First-principles data

formula; space group; lab value; functional; result
manganese(II) oxide (MnO); P-6m2, #187; MnO (Fm-3m): formation enthalpy = -385.2 kJ/mol (powder, tabulated thermochemical value); r²SCAN+U; formation energy -1.92 eV per atom
Nb2CoB2H; P4/mbm; -; r²SCAN; "density 7.71 g/cm³; energy above competing phases 21 meV/atom; cohesive energy 5.93 eV/atom; states at Fermi level 0.34 per eV per atom"